Simulation summary

Compound  Space group  System  Theory  Result  lab value
B19 TiPt  -  -  r2SCAN  formation enthalpy -1.00 eV atom⁻¹  -
Nb$_2$VO$_6$  P4$_2$/mnm  transition: Néel  r2SCAN+rVV10 fit to orders  θ$_{CW}$ (fit to energies of magnetic configurations) -41 K  -
Ba$_2$Pd$_2$Ge  Fdd2  -  r2SCAN  ρ 7.08 g/cc; decomposition energy (negative if stable) 19 meV/atom; crystal binding energy relative to isolated atoms 3.94 eV atom⁻¹; N(E$_F$) 0.07 per eV per atom  -
Rb$_2$CuTaS$_4$  C2  -  r2SCAN+rVV10  ρ 4.11 g/cc; decomposition energy (negative if stable) -12 meV/atom; crystal binding energy relative to isolated atoms 4.58 eV atom⁻¹  -
LaBiF$_6$  P-6m2  -  r2SCAN  magnetic moment per atom 0.00 μB per atom  -
NaCaAlF$_6$  P-6c2  ion: Ca, by: vacancy  the learned potential PET-MAD (on structures that it relaxed and DFT didn't)  MLIP energy barrier for calcium migration via the vacancy mechanism 1.12 eV; MLIP migration energy for three-dimensional vacancy-mediated Ca diffusion 1.60 eV  -
AcBN$_2$  R-3c  -  r2SCAN+rVV10  magnetic moment per atom 0.00 μB per atom  -
Ra2VSi2O7Cl  P4bm  -  r2SCAN+U  formation enthalpy -3.06 eV atom⁻¹  -
Ba$_2$Ce$_2$O$_5$  Pbam  -  r2SCAN+U  ρ 5.92 g/cc; decomposition energy (negative if stable) 61 meV/atom  -
CoMnSe$_2$  R3m  -  r2SCAN  max. atomic moment 4.18 μ_B; spontaneous magnetization 0.00 T; energetic preference for ferromagnetism over the lowest-lying alternative ordering -186 meV per magnetic atom  -
Sr(PF$_6$)$_2$  P-4m2  -  r2SCAN+rVV10  magnetic moment per atom 0.00 μB per atom  -
Ti$_3$PO$_2$  P-3m1  -  r2SCAN  ρ 4.91 g/cc; decomposition energy (negative if stable) 360 meV/atom; crystal binding energy relative to isolated atoms 5.81 eV atom⁻¹; N(E$_F$) 0.49 per eV per atom  -
ThSn  Cmcm  no spin  r2SCAN  compression modulus 78 GPa  -
PbLuCuTe$_3$  Cmcm  -  r2SCAN+rVV10  cell volume per atom 27.9 Å3/atom  -
FrTlLu$_2$Se$_4$  P2/m  -  HSEsol  calculated E$_{gap}$ 1.98 eV  -
K2MgI4  P21  -  r2SCAN+rVV10  magnetic moment per atom 0.00 μB per atom  -
Nb$_4$Co$_8$Al$_3$Si  Pm-3m  -  r2SCAN  max. atomic moment 1.26 μ_B; spontaneous magnetization 0.51 T; absolute spin polarisation at the Fermi level 99 %; energetic preference for ferromagnetism over the lowest-lying alternative ordering 161 meV per magnetic atom  -
Lu$_2$SnC  P6$_3$/mmc  -  r2SCAN  cell volume per atom 20.5 Å3/atom  -
PbFe$_3$Ti$_4$O$_{12}$  Im-3  -  r2SCAN+U  calculated E$_{gap}$ 1.58 eV  -
RbYTeS  P-3m1  -  HSE06  calculated minimum direct band gap 2.35 eV  -
Li$_3$CuS$_2$  Pn-3m  -  r2SCAN+rVV10  cell volume per atom 14.5 Å3/atom  -
Ge2SiO6  C2  -  r2SCANh  calculated minimum direct band gap 5.96 eV; ρ 3.78 g/cc  -
ordered FeSe$_{0.5}$S$_{1.5}$  P2$_1$  -  the RPA on the volume (on PBEsol's orbitals)  RPA atomic volume 13.90 Å3/atom  -
orthorhombic Ti$_3$Sn  -  -  r2SCAN  shear modulus G 53 GPa; Young modulus 137 GPa  -
Zr2AlLiS6  P-31m  -  r2SCAN+rVV10  cell volume per atom 20.8 Å3/atom  -
YPaSe$_4$  P2/c  -  HSE06  calculated minimum direct band gap 2.28 eV  -
TiRbF5  I4/mmm  -  r2SCAN+rVV10  calculated E$_{gap}$ 4.52 eV  -
Mn$_3$Ni$_2$PtSb$_3$  P3m1  -  r2SCAN  formation enthalpy -0.45 eV atom⁻¹  -
TlCoMn$_3$O$_8$  R-3m  -  harmonic phonons (r2SCAN+rVV10, with PBEsol+U's Born charges)  lowest Γ-point optical phonon frequency (r2SCAN, negative if imaginary) 29 cm-1; r2SCAN frequency of the highest-lying Γ phonon before the LO-TO correction 632 cm-1; lowest r2SCAN vibrational frequency among modes that double the unit cell (negative for an imaginary mode) 20 cm-1; largest-magnitude imaginary frequency in the r2SCAN phonon spectrum (shown as negative, 0 if none) 0 cm-1; highest frequency in the r²SCAN phonon dispersion 671 cm-1; centre of gravity of the r²SCAN vibrational density of states 408 cm-1  -
U2BeB  Cm  -  PBE  ρ 14.20 g/cc; decomposition energy (negative if stable) 198 meV/atom; crystal binding energy relative to isolated atoms 5.68 eV atom⁻¹; N(E$_F$) 1.70 per eV per atom  -
montroseite VO(OH)  -  -  r2SCAN+U+rVV10  ρ 4.01 g/cc; decomposition energy (negative if stable) -14 meV/atom  density 4 g/cm³ (montroseite)
BaHfN$_2$  P4/nmm  -  HSE06  calculated minimum direct band gap 2.36 eV; ρ 7.99 g/cc; decomposition energy (negative if stable) -114 meV/atom  smallest direct gap 2.18 eV (298 K, diffuse reflectance)